Computed values

Lu2ScAlO6 in No. 146 by DFT (r2SCAN) => cell length a 5.321 Å, c lattice constant 15.51 Å
Sr2In in No. 139 by DFT (r2SCAN) => cell length a 4.103 Å, c lattice constant 14.56 Å
SrMgGaGe2 in No. 119 by DFT (PBEsol) => cell length a 4.309 Å, c lattice constant 11.83 Å, calculated density 4.944 g/cm³, average distance from each atom to its closest neighbor 2.804 Å, minimum atomic pair distance r_min 2.645 Å
KSrSb in No. 194, Ca_K, sublattice concentration 1/16 by DFT (r2SCAN) => cell length a 5.822 Å, c lattice constant 7.193 Å, ⟨d⟩ from the doped site to its 14 NNs 3.758 Å, volume change per atom -0.318 %
LaY2Cu2Al7 in C2/m by DFT (r2SCAN) => cell length a 9.581 Å, lattice constant b 5.531 Å, c lattice constant 9.114 Å
SrLa4 in No. 139, Eu_Sr, sublattice concentration 1/5 by DFT (PBEsol) => cell length a 3.674 Å, c lattice constant 26.82 Å, ⟨d⟩ from the doped site to its 12 NNs 3.821 Å, volume change per atom -1.175 %
In4GaTe3Se2 in R3m by DFT (PBEsol) => cell length a 4.215 Å, c lattice constant 51.51 Å, calculated density 6.725 g/cm³, average distance from each atom to its closest neighbor 2.940 Å, minimum atomic pair distance r_min 2.854 Å
TaMoN in P4/nmm, Li substituting for Mo, 1 in 8 by DFT (r2SCAN) => cell length a 3.068 Å, c lattice constant 7.788 Å, ⟨d_NN⟩ at the dopant site 2.058 Å, volume change per atom -0.919 %
MoWO6 in No. 99 by DFT (r2SCAN) => cell length a 5.296 Å, c lattice constant 4.013 Å
Ta2Si in I4/mcm, Be substituting for Si, 6.25% Be by DFT (r2SCAN) => cell length a 6.165 Å, c lattice constant 5.031 Å, ⟨d⟩ from the doped site to its 10 NNs 2.565 Å, volume change per atom -0.484 %
Nb3Mn8In in No. 156, Ta_Nb (next to 1 In, 12 Mn and 3 Nb), sublattice concentration 1/9 by DFT (PBEsol) => cell length a 4.749 Å, c lattice constant 7.854 Å, ⟨d⟩ from the doped site to its 16 NNs 2.818 Å, volume change per atom -0.007 %
Na3SmBr6 in R-3 by DFT (PBEsol) => cell length a 7.377 Å, c lattice constant 20.22 Å [measured: a = 7.408, c = 19.989 Å (single crystal, single-crystal XRD)]
Ga2AsSb in No. 156, Ge_Ga (next to 4 Sb), sublattice concentration 1/16 by DFT (r2SCAN) => cell length a 4.179 Å, c lattice constant 13.74 Å, ⟨d⟩ from the doped site to its 4 NNs 2.665 Å, volume change per atom 0.449 %
Zr3AlN, (110) film, about 10 Å thick by DFT (PBEsol) => cell length a 5.964 Å, lattice constant b 8.933 Å, average distance from each atom to its closest neighbor 2.307 Å, distance between the outermost atomic planes 8.325 Å
Al3P2Sb in P3m1, S substituting for P (site 1 of 2), 1 in 18 by DFT (r2SCAN) => cell length a 4.032 Å, c lattice constant 9.900 Å, ⟨d⟩ from the doped site to its 4 NNs 2.497 Å, volume change per atom -0.233 %
Mg3Y3AuCu2 in No. 189 by DFT (r2SCAN) => cell length a 7.472 Å, c lattice constant 4.063 Å, calculated density 5.611 g/cm³, average distance from each atom to its closest neighbor 2.868 Å, minimum atomic pair distance r_min 2.748 Å
HfZrBiSb in No. 164, Ge_Sb (next to 6 Zr), sublattice concentration 1/8 by DFT (r2SCAN) => cell length a 4.137 Å, c lattice constant 13.59 Å, ⟨d⟩ from the doped site to its 6 NNs 2.658 Å, volume change per atom -1.053 %
Al6Ge5 in No. 167 by DFT (r2SCAN) => cell length a 11.46 Å, c lattice constant 11.68 Å
Nb3Ni5Sb5 in No. 5, Ti_Nb (site 1 of 2), sublattice concentration 1/6 by DFT (r2SCAN) => cell length a 13.06 Å, lattice constant b 5.923 Å, c lattice constant 9.269 Å, ⟨d⟩ from the doped site to its 4 NNs 2.479 Å, volume change per atom -0.320 %
SnGe12Si3 in No. 156 by DFT (r2SCAN) => cell length a 4.009 Å, c lattice constant 26.37 Å
FeCo3PtNi3 in No. 166, Zn_Fe, sublattice concentration 1/4 by DFT (r2SCAN) => cell length a 5.056 Å, c lattice constant 12.49 Å, ⟨d⟩ from the doped site to its 12 NNs 2.564 Å, volume change per atom 0.205 %
Fe13Ge3 in No. 221, Cr_Fe (site 4 of 4), 7.69% Cr-doped by DFT (PBEsol) (remark: doubtful) => cell length a 5.637 Å, ⟨d⟩ from the doped site to its 8 NNs 2.455 Å, volume change per atom 0.530 %
CsCaAt3 in No. 63, I_At (4-fold site), 16.7% I-doped by DFT (r2SCAN) => cell length a 4.782 Å, lattice constant b 16.31 Å, c lattice constant 12.28 Å, ⟨d⟩ from the doped site to its 2 NNs 3.140 Å, volume change per atom -0.993 %
Bi2S3O12 in No. 15 by hybrid DFT (HSE06) => cell length a 17.53 Å, lattice constant b 6.838 Å, c lattice constant 8.734 Å, lattice parameter β (conventional cell) 102.2 deg [measured: a = 17.338, b = 6.778, c = 8.31 Å (X-ray powder diffraction, on the paper's own axes)]
Ni5GaSe2 in No. 139 by r2SCAN+rVV10 => cell length a 3.549 Å, c lattice constant 18.30 Å, calculated density 7.508 g/cm³, average distance from each atom to its closest neighbor 2.353 Å, mean interlayer d-spacing 9.151 Å
GaB2P2Sb in P3m1 by DFT (r2SCAN) => cell length a 3.600 Å, c lattice constant 8.908 Å
Pt5Pd2Zn in No. 55, Mn_Pt (site 3 of 3), 10% Mn-doped by DFT (r2SCAN) => cell length a 5.519 Å, lattice constant b 11.07 Å, c lattice constant 3.898 Å, ⟨d⟩ from the doped site to its 12 NNs 2.756 Å, volume change per atom -0.336 %
FeGa4Al in No. 140, In_Al, sublattice concentration 1/4 by DFT (PBEsol) => cell length a 6.240 Å, c lattice constant 9.662 Å, ⟨d⟩ from the doped site to its 2 NNs 2.508 Å, volume change per atom 2.744 %
CaZn2P2 in No. 164 by DFT (r2SCAN) => cell length a 4.014 Å, c lattice constant 6.822 Å [measured: a = 4.038, c = 6.836 Å (CaAl2Si2 type, X-ray diffraction)]
BaCu3InS4 in No. 40, Sb_S (site 1 of 3), sublattice concentration 1/16 by DFT (r2SCAN) => cell length a 10.62 Å, lattice constant b 10.94 Å, c lattice constant 6.734 Å, volume change per atom 3.008 %
V2Mo in I4/mmm by DFT (r2SCAN) => cell length a 3.035 Å, c lattice constant 9.086 Å, calculated density 7.851 g/cm³, average distance from each atom to its closest neighbor 2.623 Å, minimum atomic pair distance r_min 2.623 Å
β1-Cu3Al in No. 225 by DFT (r2SCAN) => cell length a 5.781 Å [measured: a = 5.84 Å (β1, unstable phase, about 300 C)]